First-principles data

Crystal, Space group, System, Theory, Volume per atom [Å^3/atom], experiment
C14 Ti2Ni3Si, -, -, GGA-PBEsol, 12.2, -
Ca24Mg7SnO32, Fmmm, -, r²SCAN0, 12.8, -
4Ha-tantalum diselenide, -, -, r²SCAN+D4, 22.6, TaSe2 (P63/mmc): volume = 21.58 Å³/atom (diffraction)
Ca8In15AsO32, R-3m, treated as non-magnetic, r²SCANh, 14.1, -
Hf8Sn7O28(CO4), Fmmm, -, r²SCANh, 12.0, -
Ho8Cr7SbO32, I222, -, r²SCAN+U, 13.1, -
La3Pd2Al9, Imm2, -, r²SCAN, 20.7, -
SmCuAsO, P4/nmm, -, HSE, 17.0, -